neodymium nickel boride NdNi4B (#191)
functional: r²SCAN
volume: 12.6 Å³/atom
expt.: volume 12.74 Å³/atom (diffraction)

cesium copper phosphide Cs3Cu3P2 (#166)
functional: r2SCAN+rVV10
volume: 27.9 Å³/atom

CaAlCH (#166)
functional: r²SCAN
volume: 12.7 Å³/atom

sodium aluminum germanide NaAl2Ge (#129)
functional: r²SCAN
volume: 19.7 Å³/atom

CsAsO2 (#57)
functional: r²SCAN
volume: 22.7 Å³/atom

Rb3Ga5Al4 intermetallic (#119)
functional: r²SCAN
volume: 25.4 Å³/atom

scandium boride Sc5B6 (#166)
functional: r²SCAN
volume: 12.7 Å³/atom

perovskite CrInO3
functional: r2SCAN+U
volume: 10.5 Å³/atom

Sr3Mg3CuTl2 intermetallic (#189)
functional: r²SCAN
volume: 29.3 Å³/atom

ordered Rb0.5K0.5Sn2 (#44)
functional: r²SCAN
volume: 34.0 Å³/atom

cesium bismuth oxide CsBiO2 (#15)
functional: r2SCAN+rVV10
volume: 23.4 Å³/atom

magnesium manganese arsenide MgMn2As2 (#164)
functional: r2SCAN+rVV10
volume: 19.3 Å³/atom

Sc2Au2Sn intermetallic (#127)
functional: r²SCAN
volume: 20.4 Å³/atom

molybdenum rhenium gallium germanide MoReGa5Ge (#65)
functional: r²SCAN
volume: 18.8 Å³/atom

palladium copper hydride PdCuH (#123)
functional: r²SCAN
volume: 9.8 Å³/atom

HfC2N4 (#139)
functional: r²SCAN
volume: 10.9 Å³/atom

NaFr2AsI6 (#225)
functional: r2SCAN+rVV10
volume: 42.0 Å³/atom

CaAuAl intermetallic (#62)
functional: r2SCAN+rVV10
volume: 21.0 Å³/atom

CePtN (P4/nmm)
functional: r²SCAN
volume: 18.2 Å³/atom

osmium beryllium silicide OsBe4Si (#187)
functional: r²SCAN
volume: 9.3 Å³/atom

HfGeTe (#129)
functional: rev-vdW-DF2
volume: 21.2 Å³/atom
expt.: volume 21.22 Å³/atom (diffraction)

CaCuSb (P63/mmc)
functional: r²SCAN
volume: 23.4 Å³/atom
expt.: volume 23.29 Å³/atom (diffraction)

RbB2F7 (#13)
functional: r2SCAN+rVV10
volume: 15.1 Å³/atom

ZnC4O4 (#12)
functional: r²SCAN
volume: 10.9 Å³/atom